Calculated properties

We ran PET-OMat-S (machine-learned potential) on Mo on the Al site (Mo_Al) in Ti2AlC MAX phase (1 in 8) and found that its substitution energy is 1.84 eV.
When the (100) face of Rb2CdF2Cl2 (I4/mmm) (11.4 Å film) is calculated with r2SCAN, the surface energy is 0.31 J/m².
We ran vdW-DF on Cd on the Ni site (Cd_Ni) in hexagonal perovskite barium nickel trioxide (1 in 6) and found that its theoretical widest gap near the Fermi level is 1.204 eV and its theoretical gap between filled and empty levels is 0.024 eV.
When MgSc7Rh2Ag6 (I4mm) is calculated with PET-MAD-S 1.6 (machine-learned potential), the bulk modulus is 87 GPa.
When Lu on the Sc site (Lu_Sc) (site 1 of 3) in Sc5IrZn4 (P4/mmm) (1 in 20) is calculated with MACE-MPA-0 (machine-learned potential), the substitution energy is 0.11 eV.
When TlInTiF6 (Cm) is calculated with PBEsol (remark: doubtful), the mean electron effective mass is 4.22 electron masses.
When CuAsTe3 (Cmc21) is calculated with optPBE-vdW (remark: doubtful: the gap is so narrow that the bands may be crossed or inverted), the theoretical smallest direct gap is 0.179 eV.
We ran HSE06@PBE on a freestanding sheet of stibnite antimony(III) sulfide (2 layers) and found that its theoretical band gap is 1.95 eV. When bulk Sb2S3 (orthorhombic stibnite, Pnma) is measured, the band gap is 1.7 eV (single crystal, optical absorption).
When a neutral Zn-on-Cr antisite defect (Zn_Cr) in MnZnCr4S8 (F-43m) (28-atom cell) is calculated with PBEsol (remark: doubtful: the moment doesn't fit the electron count, so bands are partly filled on this k-mesh), the net spin moment of the cell is 11.08 μB and the largest spin moment on one atom is 3.614 μB.
When Si4Ge3Sn (C2) is calculated with PBE0+SOC, the theoretical widest gap near the Fermi level is 0.991 eV and the theoretical gap between filled and empty levels is 0.991 eV.
We ran LAK on Hf on the Zr site (Hf_Zr) in ZrNbV4 (F-43m) (1 in 4) and found that its density of states within about 0.4 eV of the Fermi level is 1.662 states/eV per atom.
We ran HSE06 on Au substituting for Ni in HfPdNiAl (P63mc) (1 in 8) and found that its substitution energy is -0.04 eV.
When Sn5PbO8 (P2/m) is calculated with PBEsol, the energy of mixing from Pb3O4 and Sn3O4 in the Pbam structure is 107.3 meV/atom.
We ran PBEsol on the (100) face of Ti5In2Sn (I4/mmm) (6.2 Å film) and found that its density of states within about 0.2 eV of the Fermi level is 1.519 states/eV per atom.
When the (11-20) face of Mg4Pd2GaAl (P-6m2) (8.8 Å film) is calculated with PBEsol, the theoretical band gap is 0.00 eV.
When the (100) face of CsGaBr4 (cesium tetrabromogallate) (Pnma) (6.1 Å film) is calculated with PBEsol, the ionization potential is 6.92 eV.